DFT results

Q: What does rMS-RPBEl give for Co1 Mn1 Zn2 in P4/mmm, tetragonal?
A: The total magnetic moment per atom is 1.25 μ_B/atom.

Task: estimate the GGA-PBEsol result for Ba1 Ca2 Cd1 Sn1 Zn2 in R3m, rhombohedral (remark: without LO-TO splitting).
Answer: highest optical phonon frequency at Γ 195 cm-1

Q: What does PBE0-1/3 give for C<sub>10</sub>H<sub>5</sub>ClF<sub>2</sub>P<sub>2</sub>OS in P-1, triclinic?
A: The computed band gap is 4.26 eV.

Q: What does r²SCAN give for Cl6 Cs1 Nb1 in R-3m, rhombohedral?
A: The conduction-band effective mass is 1.19 m0.

Task: estimate the HSE06+D3(BJ) result for VTaCTe2 in P3m1.
Answer: formation energy from the elements -0.54 eV atom⁻¹

Q: What does optB88-vdW give for O2 Pb1 in I4<sub>1</sub>/amd, tetragonal ((100) plane strained biaxially by +3%)?
A: The computed band gap is 0.00 eV.
In experiments on unstrained O2 Pb1 (β, P42/mnm), the optical gap is 1.7 eV.

Q: What does r²SCAN give for Ge1 K2 Se4 Zn1 in P4/nbm, tetragonal?
A: The computed smallest valence-to-conduction band gap at the same k-point is 1.794 eV.

Q: What does HSE give for F6 Ge1 Li1 Rb1 in P312, trigonal?
A: The computed band gap is 8.67 eV.

Task: estimate the GGA-PBEsol result for Cr1 Ti2 in I4/mmm, tetragonal.
Answer: bulk modulus K 146 GPa

Task: estimate the optPBE-vdW result for Cr1 Na1 Se2 in P-3m1, trigonal (at p = 4.5 GPa).
Answer: maximum spin magnetic moment on a single atom 2.950 μ_B, magnetocrystalline anisotropy energy E<sub>MCA</sub> (positive favors an easy axis) 0.005 meV/atom, magnetocrystalline anisotropy energy density (positive for an easy axis) 0.043 MJ/m³ and orbital moment m<sub>orb</sub> of the most strongly magnetic element 0.005 μ_B
When Cr1 Na1 Se2 (R-3m) at ambient pressure is measured, the ordered moment is 2.36 μB (for Cr, powder neutron diffraction).

Q: What does GGA-PBEsol give for Co1 Hf8 Pd3 in P4/mmm, tetragonal?
A: The total magnetic moment per atom is 0.03 μ_B/atom.

Task: estimate the HSE result for Mn5 Sn6 in Immm, orthorhombic (at the lattice parameters of Mn<sub>5</sub>Ga<sub>6</sub>) (remark: doubtful: it relaxed to a cell whose proportions differ from the given one's by over 8%).
Answer: computed band gap 0.00 eV

Task: estimate the LAK result for NbCo2Pt in Fm-3m.
Answer: electronic DOS in a window of about ±0.2 eV centered on the Fermi energy 0.679 states/eV per atom, average band velocity magnitude at E<sub>F</sub> 3.944 10⁵ m/s, spin polarization ratio near the Fermi energy -3.02 % and maximum spin magnetic moment on a single atom 2.040 μ_B

Task: estimate the HSE result for Ge2 Ni4 Si2 Zr3 in Immm, orthorhombic ((010) plane strained biaxially by +3%).
Answer: average volume per atom 15.0 Å3/atom

Task: estimate the PET-OMat-S (machine-learned potential) result for Cd1 Cr1 Ru2 Zn1 in Pmmn, orthorhombic.
Answer: lowest zone-centre optic mode frequency (negative when imaginary) 21.37 cm-1

Task: estimate the r²SCAN result for CoPt3 in Cmmm.
Answer: total magnetic moment per atom 0.79 μ_B/atom
Experimentally, Co0.25Pt0.75 (Pm-3m) has a saturation moment per atom of 0.61 μB.